Calculated properties

SrCaZnS3 (C2/c) | MACE-MPA-0+D3(BJ) (machine-learned potential) (remark: without LO-TO splitting) | maximum zone-center phonon frequency (no LO-TO splitting) 303 cm-1
trigonal Ti$_3$S$_3$SeTe$_2$ (P31m) | r2SCAN+D3(BJ) (remark: without LO-TO splitting) | maximum zone-center phonon frequency (no LO-TO splitting) 360 cm-1
monoclinic InSbSeTe$_2$ (C2/m) | r2SCAN+D3(BJ) (remark: without LO-TO splitting) | maximum zone-center phonon frequency (no LO-TO splitting) 186 cm-1
TiAuIn2 (P4/mmm), -3.6% uniaxial strain along [001], other dimensions held | DFT-PBEsol (remark: without LO-TO splitting) | maximum zone-center phonon frequency (no LO-TO splitting) 246 cm-1
tetragonal Sc$_5$Co$_4$Fe intermetallic (P4/mmm) | PET-OMat-S (machine-learned potential) (remark: without LO-TO splitting) | maximum zone-center phonon frequency (no LO-TO splitting) 306 cm-1
cubic MgYAuGa intermetallic (F-43m) | DFT-PBEsol (remark: without LO-TO splitting) | maximum zone-center phonon frequency (no LO-TO splitting) 215 cm-1
MgSnSeO6 (P312) | SevenNet-0+D3(BJ) (machine-learned potential) (remark: without LO-TO splitting) | maximum zone-center phonon frequency (no LO-TO splitting) 640 cm-1
VMoNbS6 (Cm), -1% biaxial strain in the (001) plane | rVV10 (remark: without LO-TO splitting) | maximum zone-center phonon frequency (no LO-TO splitting) 403 cm-1
orthorhombic strontium cadmium oxide SrCd$_2$O$_3$ (Cmmm) | DFT-r2SCAN (remark: doubtful: two programs disagree under PBEsol; without LO-TO splitting) | maximum zone-center phonon frequency (no LO-TO splitting) 569 cm-1
Sn3Ge5 (Cm), +1% biaxial strain in the (001) plane | DFT-PBEsol (remark: without LO-TO splitting) | maximum zone-center phonon frequency (no LO-TO splitting) 252 cm-1
polar orthorhombic HfO$_2$ (Pca2$_1$), +0.5% uniaxial strain parallel to [100] | DFT-r2SCAN (remark: without LO-TO splitting) | maximum zone-center phonon frequency (no LO-TO splitting) 741 cm-1 [experimental value: unstrained HfO2 (P21/c): highest zone-centre phonon 773 cm⁻¹ (Raman scattering)]
Sr2AgGa (Fm-3m) | MACE-MPA-0 (machine-learned potential) (remark: without LO-TO splitting) | maximum zone-center phonon frequency (no LO-TO splitting) 110 cm-1
cubic perovskite ZrBaS$_3$ | DFT-PBEsol (remark: without LO-TO splitting) | maximum zone-center phonon frequency (no LO-TO splitting) 340 cm-1
rhombohedral calcium cadmium zinc telluride CaCd$_2$Zn$_2$Te$_5$ (R3m), -0.75% uniaxial strain parallel to [0001] | DFT-HSE06 (remark: without LO-TO splitting) | maximum zone-center phonon frequency (no LO-TO splitting) 232 cm-1
monoclinic strontium bismuth oxide SrBi$_2$O$_4$ (C2/m), +1% uniaxial strain parallel to [001] | r2SCAN+D3(BJ) (remark: without LO-TO splitting) | maximum zone-center phonon frequency (no LO-TO splitting) 681 cm-1
trigonal ordered Si$_{0.5}$Sn$_{0.5}$ (P3m1) | DFT (LDA) (remark: without LO-TO splitting) | maximum zone-center phonon frequency (no LO-TO splitting) 351 cm-1
rhombohedral barium magnesium bismuth oxide BaMg$_2$Bi$_2$O$_8$ (R-3) | DFT-PBEsol (remark: without LO-TO splitting) | maximum zone-center phonon frequency (no LO-TO splitting) 656 cm-1
La2Zn2PSbO2 (P4mm), +3% uniaxial strain along [100] | PET-OMAD-S (machine-learned potential) (remark: without LO-TO splitting) | maximum zone-center phonon frequency (no LO-TO splitting) 365 cm-1
orthorhombic ScLaO$_3$ (Pnma) | DFT-r2SCAN (remark: without LO-TO splitting) | maximum zone-center phonon frequency (no LO-TO splitting) 669 cm-1
monoclinic yttrium lutetium tantalum oxide YLuTa$_2$O$_8$ (C2) | DFT-r2SCAN (remark: without LO-TO splitting) | maximum zone-center phonon frequency (no LO-TO splitting) 822 cm-1
rhombohedral ordered Mg$_{0.6}$Zn$_{0.4}$O (R-3m) | PET-OMAD-S (machine-learned potential) (remark: without LO-TO splitting) | maximum zone-center phonon frequency (no LO-TO splitting) 651 cm-1
tetragonal RuSn$_2$ intermetallic (I4/mcm), -1% biaxial strain parallel to (110) | DFT-PBEsol (remark: without LO-TO splitting) | maximum zone-center phonon frequency (no LO-TO splitting) 244 cm-1
cubic PdCd intermetallic (Pm-3m) | DFT-PBEsol (remark: without LO-TO splitting) | maximum zone-center phonon frequency (no LO-TO splitting) 172 cm-1
triclinic Mg$_3$Hf$_4$Zr$_2$ intermetallic (P-1), under 3 GPa | DFT-PBEsol (remark: without LO-TO splitting) | maximum zone-center phonon frequency (no LO-TO splitting) 261 cm-1